Computed values

Crystal, Space group, System, lab value, Theory, Remark, Theoretical bandgap [eV]
tetragonal MgLa2Ge2, P4/mbm, "-3% uniaxial strain along [110], other dimensions held", -, PBEsol, -, 0.0
hexagonal WMoSe2Te2, P-6m2, "+2.4% biaxial strain in the (0001) plane, other dimensions held", -, HSE06@PBE, "doubtful: the step to a band edge, which was taken from another method's bands, may not hold here", 0.8
trigonal ordered In0.25Ga0.75Te, P3m1, -, -, HSE06@PBE, -, 0.6
tetragonal ordered Ga0.5Al0.5Sb, P-4m2, on the lattice of GaAlBi2, -, PBE, -, 0.0
CuAu-ordered GaP0.5As0.5, -, -, "GaP0.5As0.5 (alloy, F-43m): band gap = 2.05 eV", GW (G₀W₀@PBE), -, 1.7
MgZnO2, Cmmm, -1.6% biaxial strain in the (001) plane, "MgZnO2 (alloy, P63mc): band gap = 4.5 eV (film)", PBE, -, 2.0
rutile TiO2, P42/mnm, +3.6% shear strain between [110] and [001], "unstrained TiO2 (rutile, P42/mnm): band gap = 3.0 eV (bulk)", HSE06, -, 3.3
cubic SrTiO3, Pm-3m, +1.2% uniaxial strain along [111], unstrained SrTiO3 (Pm-3m): band gap = 3.2 eV (bulk), PBE0, -, 4.0
Cu2InAlO4, P-3m1, +1.6% biaxial strain in the (0001) plane, -, RPBE, -, 0.8
rhombohedral ordered W0.75Mo0.25O3, R-3, -, -, PBE, -, 0.4
Y3ScIn2N6, Pmmm, -, -, r2SCAN, -, 0.8
FeCoTe2, -, "two-dimensional (2D) nanosheet, +1.5% biaxial strain in its plane", -, r2SCAN, doubtful, 0.0